Computed values

1. orthorhombic LaGaO3 (No. 62), +0.75% isotropic strain within the (001) plane: HSE06 theoretical electronic band gap 5.37 eV; vs expt.: unstrained LaGaO3 (Pnma): band gap = 4.4 eV
2. ZrSeTe (No. 12): r2SCAN+rVV10 lowest optical-branch frequency at the BZ center (negative for an imaginary mode) 64.90 cm⁻¹
3. In2GaAlAs4 (No. 115), in the In2GaAlSb4 lattice: PBEsol (remark: without LO-TO splitting) highest Γ-point phonon frequency 279 cm⁻¹
4. Ag2HgPbS2Te2 (No. 42): r2SCAN+SOC formation energy from the elements -0.14 eV per atom
5. SnGe4SiN8 (No. 160): r²SCAN lowest optical-branch frequency at the BZ center (negative for an imaginary mode) 123.8 cm⁻¹, Tr(κL)/3 at 300 K 27.03 W m-1 K-1, in-plane (⊥ c) lattice thermal conductivity at 300 K 26.61 W m-1 K-1, κph ∥ c at 300 K 27.87 W m-1 K-1, mean phonon thermal conductivity κph at 300 K, excluding phonon-isotope scattering 28.19 W m-1 K-1
6. La2Au2SbP (No. 156): HSE06 DOS near EF (about ±0.2 eV) 0.265 states/eV per atom
7. Zn7S3Te4 (No. 44): PBEsol (remark: doubtful) average electronic part of the relative permittivity 8.142, zero-frequency electronic refractive index (directional average) 2.853
8. SiSSe (Ima2), +2% biaxial strain in the (010) plane: PBEsol+D3 (remark: doubtful: it relaxed to a cell whose proportions differ from the given one's by over 8%) theoretical Eg (direct) 2.141 eV
9. MoVN (No. 156): PBEsol formation energy from the elements -0.65 eV per atom
10. I4Br3F (Imm2): HSE06+D3(BJ) formation energy from the elements -0.57 eV per atom
11. ordered Zr0.2Ti0.8C (No. 87), in the TaTi4C5 lattice: r²SCAN resistivity ρ at 300 K 13.8 μΩ cm
12. Nb3MoS8 (No. 160), +1.5% isotropic strain within the (0001) plane: SOGGA11 theoretical electronic band gap 0.00 eV